DFT results

Within r2SCAN meta-GGA, intermetallic MgIr2Pb2 [Pmmn] is found to have a volume of 20.4 Å3/atom.

Li5Si [P-62m] was studied in DFT-LDA, where its E_form equals -0.19 eV per atom.

AgCuO2 [P21/c] (+3.6% shear strain between [100] and [010]) was studied in r2SCAN meta-GGA, where its calculated band gap Eg equals 0.00 eV.

SrNa2S2 [I4/mmm] was studied in WC (remark: doubtful), where its hole effective mass (harmonic mean over directions) equals 0.628 mₑ.

Within MS0, NpCl3 (neptunium chloride) [P6_3/m] (+0.5% strain applied along the [0001] axis) is found to have a volume of 25.1 Å3/atom. When unstrained NpCl3 (P63/m) is measured, the volume is 25.36 Å³/atom (diffraction).

Within DFT (PBEsol), Na2SiMoN4 [I-4] (remark: doubtful) is found to have a hole effective mass (harmonic mean over directions) of 1.590 mₑ.

Within PET-OMAD-S (machine-learned potential), LiCsTeBr4Cl2 [C2] is found to have a volume of 35.7 Å3/atom.

Within optB88-vdW, Ge5Te6 [R-3m] (remark: doubtful: it includes the strain energy of another functional's geometry) is found to have an E_form of -0.09 eV per atom.

Within r2SCAN meta-GGA, intermetallic Ti5Co3 [P4/mmm] (external pressure of 6 GPa) is found to have a ΔV/V of -3.834 %.

Within rev-vdW-DF2, intermetallic RuNi3Al4 [P4/mmm] is found to have an E_form of -0.69 eV per atom.

ordered Sr0.75Ca0.25O [Pm-3m] was studied in DFT (PBEsol), where its calculated Eg (direct) equals 3.174 eV.

Pd2Ni [I4/mmm] (spins ferromagnetic) was studied in HSE06 hybrid DFT (remark: doubtful: the run may have ended in a false, metastable or unconverged electronic or spin state), where its magnetic moment equals 0.56 μB per atom.

ordered AlP0.5As0.25Sb0.25 [P3m1] was studied in optPBE-vdW, where its elastic stiffness coefficient c33 equals 144.9 GPa, its elastic stiffness coefficient c44 equals 30.47 GPa, its Hill-averaged Poisson ratio equals 0.258, its hardness (Vickers, empirical estimate) equals 5.781 GPa, its speed of sound (longitudinal, polycrystalline) equals 6.066 km s⁻¹ and its isotropic aggregate VS equals 3.464 km s⁻¹.

Within HSE06 hybrid DFT, La2Ni4P3 (lanthanum nickel phosphide) [I-4m2] is found to have an elastic stiffness coefficient c33 of 231.4 GPa, an elastic stiffness coefficient c44 of 65.18 GPa, a Hill-averaged Poisson ratio of 0.283, a speed of sound (longitudinal, polycrystalline) of 5.725 km s⁻¹, an isotropic aggregate VS of 3.148 km s⁻¹ and a Debye temperature from elastic constants of 412.9 K.

Within r2SCAN meta-GGA, Hg4CdMgS2Se4 [P1] is found to have a hole effective mass (harmonic mean over directions) of 0.128 mₑ.

Within DFT (PBEsol), intermetallic TiAgCuAl [F-43m] is found to have a density of states within about 0.2 eV of the Fermi energy of 0.489 states/eV per atom, an avg. Fermi velocity vF of 4.395 10⁵ m/s, a G_VRH of 40.45 GPa, a Young's modulus (Voigt–Reuss–Hill average) of 110.5 GPa, an elastic stiffness coefficient c11 of 153.8 GPa and an elastic stiffness coefficient c12 of 129.0 GPa.

intermetallic MnFe3Ga4 [P4/mmm] was studied in DFT (PBEsol), where its K0 equals 185 GPa.

intermetallic WPtCu [I4mm] was studied in r2SCAN meta-GGA, where its crystallographic density Dx equals 17.25 g/cc, its mean nearest-neighbor separation equals 2.621 Å, its a equals 3.176 Å, its c-axis length equals 8.447 Å and its Pt-site bond length averaged over the 14 nearest neighbours equals 2.827 Å.

Within rVV10, C6H6IN [P2_1/m] is found to have an E_form of -0.09 eV per atom.

ordered Li2Sn0.5Si0.5S3 [P1] was studied in HSE06 hybrid DFT, where its maximum distance from S to its first-shell neighbors equals 2.604 Å.

HBr [I4mm] was studied in r2SCAN+D3(BJ), where its crystallographic density Dx equals 2.851 g/cc, its mean nearest-neighbor separation equals 1.426 Å, its c-axis length equals 5.535 Å and its minimum nearest-neighbour distance for H equals 1.426 Å. In the lab, HBr (cubic, Fm-3m) shows a density of 2.78 g/cm³ (100 K).

Within optB88-vdW, intermetallic Pt5Au [P-62m] is found to have a density of states within about 0.2 eV of the Fermi energy of 1.823 states/eV per atom.

Within DFT (PBEsol), intermetallic V2NbCu3 [P4/mmm] (remark: without LO-TO splitting) is found to have a highest Γ-point phonon frequency of 274 cm⁻¹.

intermetallic CrNi5 [P4/mmm] was studied in r2SCAN meta-GGA (remark: doubtful), where its volume equals 10.6 Å3/atom.